Task: estimate the HSE06@PBE result for a sheet of WS2 (space group P63/mmc) (3 layers).
Answer: computed energy gap 1.63 eV
In experiments on WS2 (2H monolayer, P63/mmc), the optical gap is 2.02 eV (monolayer, film, 80 K, photoluminescence).

Q: What does revTPSS give for As2Cu2MnNi (space group P21/m, no. 11) (remark: doubtful: it includes the strain energy of another functional's geometry)?
A: The formation energy per atom is -0.05 eV atom⁻¹.

Task: estimate the LDA result for a two-dimensional crystal of S2Ti (space group P-3m1, no. 164) (layer count 1).
Answer: electron work function 5.98 eV

Q: What does RPBE give for the (11-20) surface of KBiS2 (space group R-3m) (12.3 Å film)?
A: The ionization potential is 4.26 eV.

Task: estimate the PET-MAD-S 1.6 (machine-learned potential) result for F4MgZn (space group Cmmm, no. 65).
Answer: formation energy per atom -3.24 eV atom⁻¹

Task: estimate the PBE result for Ge5Sn(100) surface (space group C2/m, no. 12) (12.5-Å-thick slab passivated with hydrogen).
Answer: surface energy referenced to the bulk and molecular H2 0.381 J m⁻²

Task: estimate the SevenNet-0 (machine-learned potential) result for Mg3O5Zn2(100) surface (space group C2/m, no. 12) (17.5 Å slab).
Answer: surface energy σ 2.22 J m⁻²

Q: What does PBEsol give for B2CoNi (space group Pmn21, no. 31)?
A: The formation energy per atom is -0.39 eV atom⁻¹.

Task: estimate the PBEsol result for lacunar spinel GaNb4Se8(001) surface (15.5 Å slab).
Answer: average nearest-neighbor distance 2.483 Å, film thickness (nucleus to nucleus) 13.37 Å and min. internuclear distance 2.438 Å

Q: What does r²SCAN give for a (100) film of TiIrO4 (about 10 Å thick ({110} on the underlying tetragonal axes), with Se for the outermost O)?
A: The computed energy gap is 0.00 eV.

Q: What does PBE+U give for the (010) surface of TiSiO4 (space group Cmmm) (6.2 Å film)?
A: The ionization potential is 7.62 eV.

Q: What does PBEsol give for MoS8W3 (space group R3m, no. 160)?
A: The electron effective mass is 0.63 m_0.